DFT results

[SCAN] HgZn4Te5 (I-4m2, #119), at 4 GPa: computed band gap Eg = 1.08 eV
[HSE06] TiNbCN (Pmm2, #25): computed band gap Eg = 0.00 eV
[TASK] Cd3PbTe4 (Pmm2), on the lattice of Cd3HgTe4: computed band gap Eg = 1.97 eV
[PBEsol] NaInO2 (R3m): computed band gap Eg = 1.90 eV; vs experimental value: NaInO2 (R-3m): band gap = 3.85 eV (powder, diffuse reflectance)
[evGW@r2SCAN] KRhS2 (R-3m, #166): computed band gap Eg = 0.29 eV
[r2SCAN+D3(BJ)-ATM] BeZn4S3Te2 (R3m, #160), -1% biaxial strain in the (10-10) plane: computed band gap Eg = 0.96 eV
[AM05] W4SiC3 (Fmm2, #42): computed band gap Eg = 0.00 eV
[HSE06] TaW4 (R-3m, #166), -1% biaxial strain in the (11-20) plane: computed band gap Eg = 0.00 eV
[DD-RSH-CAM] HgZn3Se4 (R3m, #160), on the lattice of HgZn3S4: computed band gap Eg = 1.94 eV
[WC] Cs2AuBr (P4/mmm, #123): computed band gap Eg = 2.19 eV
[LDA (VWN)] 2H-molybdenum ditelluride (P63/mmc, #194), -1% biaxial strain in the (0001) plane: computed band gap Eg = 0.78 eV; vs experimental value: unstrained MoTe2 (2H, P63/mmc): band gap = 1.0 eV
[PBE0-1/3+SOC] BaRaPb2F8 (P4/mmm): computed band gap Eg = 6.31 eV
[r2SCAN50] In2GaP2As (I-4m2), +1.5% biaxial strain in the (001) plane: computed band gap Eg = 3.25 eV
[HSEsol] KHS (P21/m): computed band gap Eg = 4.37 eV
[HSE06] LaAuPd2 (R3m): computed band gap Eg = 0.00 eV
[M06-SX] SnGe3C2 (P3m1), at 5 GPa: computed band gap Eg = 0.00 eV
[HSE06] AgZn4Al2 (C2/m), on the lattice of MgZn4Al2: computed band gap Eg = 0.00 eV
[GW (G0W0 from r2SCAN)] Cd3BeS3Te (R3m, #160): computed band gap Eg = 2.26 eV
[LDA] Ti3Fe2Zn (P4/mmm, #123): computed band gap Eg = 0.00 eV
[HSE06] Y2ZnSi (Amm2, #38): computed band gap Eg = 0.00 eV
[LDA+SOC] Zr3SSe5 (P3m1, #156), at 1 GPa (remark: doubtful: the gap is so narrow that the bands may be crossed or inverted): computed band gap Eg = 0.03 eV
[PBE0] BeHgCdSe3 (Imm2, #44): computed band gap Eg = 1.91 eV
[MN12-L] Ti2IrPtGe2 (P-4m2, #115): computed band gap Eg = 0.00 eV
[HSE06] Pd2RhAl (P4/mmm, #123): computed band gap Eg = 0.00 eV
[PBEsol+D3] BeMgCd2Te2Se2 (Cmm2): computed band gap Eg = 1.02 eV
[PBEsol] D019 yttrium trialuminide: computed band gap Eg = 0.00 eV
[evGW@r2SCAN] InGa6P7 (I-4m2): computed band gap Eg = 1.97 eV
[r2SCAN+SOC] In6P4SbAs (Cm, #8), +1.5% biaxial strain in the (010) plane (remark: doubtful: so small a gap may close between the k-points): computed band gap Eg = 0.03 eV
[PBEsol] SnS2 (tin disulfide) (Pna21, #33): computed band gap Eg = 1.67 eV; vs experimental value: SnS2 (2H): band gap = 2.18 eV
[rMGGAC] S (sulfur) (P42/mnm, #136): computed band gap Eg = 0.00 eV; vs experimental value: S (Fddd): band gap = 2.6 eV (300 K)
[HSE06] wurtzite beryllium oxide (P63mc, #186), +3.6% uniaxial strain along [1-100], other dimensions held: computed band gap Eg = 9.09 eV; vs experimental value: unstrained BeO (wurtzite, P63mc): band gap = 10.6 eV
[rSCAN] WSi2C3 (Imm2, #44), -0.75% uniaxial strain along [001]: computed band gap Eg = 0.00 eV